Simulation summary

Sr2ZnWO6 (P21/c) (-0.75% uniaxial strain along [010]) was studied in GGA-PBEsol, where its energy relative to the unstrained structure equals 0.385 meV atom⁻¹ and its uniaxial normal stress (compression negative) equals -1.183 GPa.

Within GGA-PBEsol, a sheet of Hf2ZrTi2S10 (-1% uniaxial strain in its plane, at right angles to a shortest lattice vector) (remark: doubtful) is found to have a m<sub>e</sub>* of 0.44 m₀.

When unstrained PdBi2 (β, I4/mmm) is measured, the band gap is 0 eV (a metal, no gap). Within LDA (VWN), tetragonal PdBi<sub>2</sub> (-2.4% strain applied along the [110] axis) is found to have a calculated energy band gap of 0.00 eV.

In the lab, SnSSe (alloy, P-3m1) shows a band gap of 1.59 eV (nanostructure, diffuse reflectance). SnSSe (Cm) (+1% (001) biaxial strain) was studied in r²SCAN+D3(BJ), where its calculated energy band gap equals 1.08 eV.

TiZrHf<sub>2</sub>N<sub>4</sub> (Cmmm) was studied in GGA-PBEsol, where its lattice parameter along the a axis equals 6.280 angstrom, its b lattice parameter equals 8.884 angstrom, its lattice constant c equals 3.147 angstrom, its density equals 10.44 g/cm³, its mean nearest-neighbour distance equals 2.197 angstrom and its shortest N–X distance (X in the first shell) equals 2.170 angstrom.

Within r2SCAN meta-GGA, W<sub>2</sub>Al (Fmmm) is found to have a lowest optical phonon frequency at Γ (imaginary shown as negative) of -57.40 cm^-1.

Within DFT-LDA, Al<sub>6</sub>CuPt<sub>2</sub>Ti<sub>3</sub> (Imm2) ((010) plane strained biaxially by +3%, remaining dimensions unchanged) is found to have a mean nearest-neighbour distance of 2.698 angstrom, a shortest Pt–X distance (X in the first shell) of 2.615 angstrom and a d<sub>max</sub> from Pt to its first coordination shell of 2.931 angstrom.

In the lab, unstrained Cd3Se3O10 (P21) shows a band gap of 4.39 eV (298 K, UV-vis diffuse reflectance). Cd<sub>3</sub>Se<sub>3</sub>O<sub>10</sub> (P2<sub>1</sub>) (-4.5% (010) biaxial strain) was studied in GGA-PBEsol, where its calculated energy band gap equals 3.17 eV.